DFT results

[SCAN] MoTaSe4 in #187, with the lattice vectors of MoVSe4: mean density of states in a window of roughly ±0.2 eV centred on EF = 0.415 states/eV per atom
[HSE06] antifluorite lithium telluride, ε_biax = -1% in the (001) plane: V/N = 22 Å³/atom; vs measured: unstrained Li2Te (Fm-3m): volume 22.93 Å³/atom (diffraction)
[HSE06] CdInAsS in #160 (remark: without LO-TO splitting): ω_max(Γ) = 275 1/cm
[LDA] Na2CuPS4 in #82: formation energy per atom = -0.8 eV per atom